First-principles data

## rhombohedral BiCs6SbSe6 (R3m), on the lattice of Cs6BiSbTe6
HSE06 results
computed lowest direct bandgap: 2.556 eV
median optical transition energy: 6.012 eV

## M-Nb2O5, +2% uniaxial strain along [110], other dimensions held
r2SCAN+SOC results
computed lowest direct bandgap: 2.493 eV
observed: unstrained Nb2O5 (orthorhombic T-phase, Pbam): band gap 3.42 eV (powder, UV-vis spectroscopy)

## AgZnF3 (Pm-3m)
HSE06 results
computed lowest direct bandgap: 4.521 eV

## triclinic C4H5N3O5 (P-1)
vdW-DF2 results
computed lowest direct bandgap: 2.623 eV

## monoclinic Ga3In5P4As4 (Cm), +1.5% biaxial strain in the (010) plane, other dimensions held
HSE06 results
computed lowest direct bandgap: 0.792 eV
energy relative to the unstrained structure: 7.144 meV per atom
average in-plane stress (tensile positive): 2.312 GPa

## monoclinic C14H18Cu2Cl4N2 (C2/m)
HSE06+D3 results
computed lowest direct bandgap: 1.453 eV

## CH4 (I-43m)
r²SCAN results
computed lowest direct bandgap: 8.495 eV

## CaPbAl2O5 (Cm)
r²SCAN results
computed lowest direct bandgap: 2.727 eV

## orthorhombic Cd2Mg2Cs4Sb3As (Fmm2), at 0.5 GPa
HSE06 results
computed lowest direct bandgap: 0.949 eV

## trigonal Sr2SH2 (P-3m1), +4.5% shear strain between [1-100] and [0001]
sX-LDA results
computed lowest direct bandgap: 3.448 eV
median optical transition energy: 7.213 eV

## cubic TiSnBa2O6 (Fm-3m)
TASK results
computed lowest direct bandgap: 3.830 eV

## triclinic C4H16B5NO11 (P1)
HSE06+D3 results
computed lowest direct bandgap: 7.222 eV

## rhombohedral KClF6 (R-3m), +0.8% biaxial strain in the (11-20) plane
HSE06 results
computed lowest direct bandgap: 4.554 eV
energy relative to the unstrained structure: -0.103 meV per atom
average in-plane stress (tensile positive): 0.216 GPa

## trigonal K2Fr4ICl5 (P-3m1)
HSEsol results
computed lowest direct bandgap: 4.283 eV

## tetragonal Cu2MgF12 (P-4m2)
optB88-vdW results
computed lowest direct bandgap: 0.268 eV

## tetragonal Pb4GeS5 (I4), -0.8% biaxial strain in the (001) plane
HSE06 results
computed lowest direct bandgap: 1.030 eV
median optical transition energy: 3.464 eV

## trigonal PtSnS4 (P-3m1)
B3PW91 results
computed lowest direct bandgap: 2.435 eV

## Zn6SSe2Te3 (Pmm2)
HSE06 results
computed lowest direct bandgap: 2.007 eV

## Ruddlesden-Popper SnBa2O4 (I4/mmm), +3% shear strain between [110] and [001]
HSE06 results
computed lowest direct bandgap: 4.782 eV
energy relative to the unstrained structure: 2.138 meV per atom
tangential stress: 1.396 GPa

## K4LiCuAsBi (Cm)
AK13 results
computed lowest direct bandgap: 2.376 eV

## rock-salt NaF (Fm-3m), +1.6% biaxial strain in the (001) plane, other dimensions held
PBEsol+D3(BJ) results
computed lowest direct bandgap: 6.240 eV
observed: unstrained NaF (Fm-3m): band gap 11.5 eV

## rhombohedral HfPbS3 (R-3c)
HSE06 results
computed lowest direct bandgap: 2.165 eV
energy relative to the Pm-3m phase: -147.8 meV per atom

## C10H6O6 (C2/c)
HSE06+D3(BJ) results
computed lowest direct bandgap: 3.286 eV

## BaCuPSe4 (I-4)
LAK results
computed lowest direct bandgap: 1.730 eV